Simulation summary

1. tetragonal Li2SrGeS4 (#121): r2SCAN (remark: without LO-TO splitting) highest Γ-point phonon frequency 396 cm-1
2. tetragonal Cs2KNiF6 (#139): r2SCAN+U (remark: without LO-TO splitting) highest Γ-point phonon frequency 605 cm-1
3. ThMn2Ge2 (I4/mmm): r2SCAN (remark: without LO-TO splitting) highest Γ-point phonon frequency 247 cm-1
4. NiCN2 (P63/mmc): r2SCAN (remark: without LO-TO splitting) highest Γ-point phonon frequency 2142 cm-1; vs expt.: highest zone-centre phonon = 2040 cm⁻¹ (powder, infrared absorption in KBr)